Formula	Symmetry	Functional	Remark	ΔEf [eV per atom]	experiment
MnGe2	#69	DFT (PBEsol)	not the ground state	-0.12	-
Co2Hf	#227	DFT (PBE)	doubtful: it includes the strain energy of another functional's geometry	-0.35	formation enthalpy -118 kJ/mol, or -0.408 eV per atom (by direct synthesis calorimetry)
Ti4CaO8	#166	vdW-DF	doubtful: it includes the strain energy of another functional's geometry	-3.16	-
ReMoS2Se2	#187	DFT (PBE)	doubtful: it includes the strain energy of another functional's geometry	-0.45	-
Zr2Ag	#65	AM05	doubtful: it includes the strain energy of another functional's geometry	0.04	-
CsInPb2F6	R3	DFT (PBEsol)	-	-2.23	-
FeNiBr4	C2/m	PET-OMat-S (machine-learned potential)	doubtful: it includes the strain energy of another functional's geometry	-0.53	-
Tl2Pd9Gd	#166	PBE+U	-	-0.30	-
HfSn3S5Se3	Pm	MACE-MPA-0+D3(BJ) (machine-learned potential)	-	-0.76	-
K4AgCl5	Immm	PET-OMat-S (machine-learned potential)	-	-1.78	-
AlInC	#216	MACE-MPA-0 (machine-learned potential)	-	1.10	-
sodium scandium tetrafluoride	#166	DFT-LDA	-	-3.77	-